Computed values

| crystal | symmetry | system | functional | remark | result | experimental value |
|---|---|---|---|---|---|---|
| ScTaO₄ (scandium tantalate) | Cmmm, #65 | -3.6% biaxial strain in the (001) plane, other dimensions held | PBE | without LO-TO splitting | highest optical phonon frequency at Γ 881 1/cm | - |
| In4Ga3As7 | R3m | - | PET-OMat-S (machine-learned potential) | - | volume 27.2 Å^3/atom | - |
| ScYGa₂N₄ | Pm, #6 | on the lattice of ScInGa2N4 | PBEsol | - | mean NN distance 1.976 Å; ⟨d_NN⟩ (Y site, 4-fold coordination) 2.191 Å | - |
| ZB indium phosphide | - | -1.2% biaxial strain in the (110) plane | HSE06 | - | calculated bandgap 1.13 eV | unstrained InP (F-43m): band gap = 1.34 eV (298 K) |
| ordered Na₀.₇₅Li₀.₂₅S | P3m1, #156 | -2% biaxial strain in the (0001) plane | LDA | - | strain energy E_s 5.133 meV per atom; ⟨σ_∥⟩ (tension positive) -1.977 GPa | - |
| MoRu2Al | Fm-3m | - | r2SCAN | - | density of electronic states g(E) within roughly 0.2 eV on either side of the Fermi level 0.934 states/eV per atom; Fermi-surface average of v_F 2.492 10⁵ m/s; Voigt–Reuss–Hill shear modulus 91.67 GPa; VRH Young's modulus 246.0 GPa; elastic tensor component C11 342.5 GPa; elastic tensor component C12 218.1 GPa | - |
| Ga2S3 | R-3c | - | PET-MAD-S 1.6 (machine-learned potential) | without LO-TO splitting | highest optical phonon frequency at Γ 378 1/cm | Ga2S3 (Cc): highest zone-centre phonon = 407 cm⁻¹ (powder, Raman scattering) |
| ordered Ge₀.₇₅Si₀.₂₅O₂ | Immm, #71 | -3.6% uniaxial strain along [100] | PET-OMat-S+D3(BJ) (machine-learned potential) | - | strain energy E_s 17.89 meV per atom; uniaxial stress σ (positive in tension) -17.81 GPa | - |
| Cd₂MnSeTe₂ | Imm2, #44 | -3% biaxial strain in the (001) plane | HSE06 | - | largest atomic spin magnetic moment 4.461 Bohr magnetons | - |
| LaAlO₃ (lanthanum aluminate) | Imma, #74 | +1% uniaxial strain along [001] | PBEsol | - | volume 10.9 Å^3/atom | unstrained LaAlO3 (Pm-3m): volume = 11.11 Å³/atom (diffraction) |
| Y₃Sc₂InN₆ | Cm, #8 | - | PBEsol | - | electron band mass 0.23 mₑ | - |
| CuTe₂Cl | - | two-dimensional (2D) nanosheet, +1.2% biaxial strain in its plane | HSE06+D3(BJ) | - | calculated E_g (direct) 2.167 eV | - |
| ordered W₀.₅Mo₀.₅O₃ | P4mm, #99 | - | PBE | without LO-TO splitting | highest optical phonon frequency at Γ 985 1/cm | - |
| ordered Cd₀.₅Zn₀.₅O | R3m, #160 | +1% biaxial strain in the (11-20) plane | SevenNet-l3i5+D3(BJ) (machine-learned potential) | without LO-TO splitting | highest optical phonon frequency at Γ 532 1/cm | - |
| Hg₂CuP | Cmcm, #63 | - | PET-OMat-S (machine-learned potential) | doubtful: it relaxed to a cell whose proportions differ from the given one's by over 8% | lowest zone-center optical phonon frequency (negative if imaginary) -25.94 1/cm | - |
| YSc₄N₅ | R3̄m, #166 | -4.5% biaxial strain in the (0001) plane, other dimensions held | PBEsol | - | strain energy E_s 83.87 meV per atom; ⟨σ_∥⟩ (tension positive) -27.48 GPa | - |
| TaMo₃S₅Se₃ | P3m1, #156 | +2% biaxial strain in the (0001) plane | HSE06 | - | magnetic moment per atom 0.00 μ_B/atom | - |
| Nb₂CSi | Pmmn, #59 | at 3 GPa | PBE | - | volume 14.0 Å^3/atom | - |
| GeSb2S4 | - | sheet | r2SCAN | doubtful | electron affinity χ 6.01 eV | - |
| AuZn2 | I4/mmm | +2.25% uniaxial strain along [110] | PBEsol | - | volume 15.1 Å^3/atom | - |
| ordered Mg₀.₂₅Cd₀.₅Zn₀.₂₅O | Pm, #6 | - | PBEsol | - | electron band mass 0.14 mₑ | - |
| ordered Ga₀.₇₅Al₀.₂₅Sb | Cc, #9 | - | PBE+D3(BJ) | - | energy per atom referenced to the Cm-ordered phase with 42% unlike pairs -0.005 meV per atom | - |
| 2H-gallium arsenide | - | - | PET-OMAD-S (machine-learned potential) | without LO-TO splitting | highest optical phonon frequency at Γ 254 1/cm | GaAs (P63mc): highest zone-centre phonon = 267 cm⁻¹ (nanostructure, Raman scattering at room temperature) |
| ordered HTa₀.₅Nb₀.₅O₃ | R3, #146 | - | PBEsol | - | formation energy -2.07 eV atom⁻¹ | - |